When cubic indium(III) nitride is calculated with GFN1-xTB (tight binding), the atomic volume is 17.4 Å^3/atom. Experiment gives InN (P63mc) a volume of 15.39 Å³/atom (diffraction).
We ran r2SCAN on zinc-blende gallium bismuthide and found that its atomic volume is 32.1 Å^3/atom.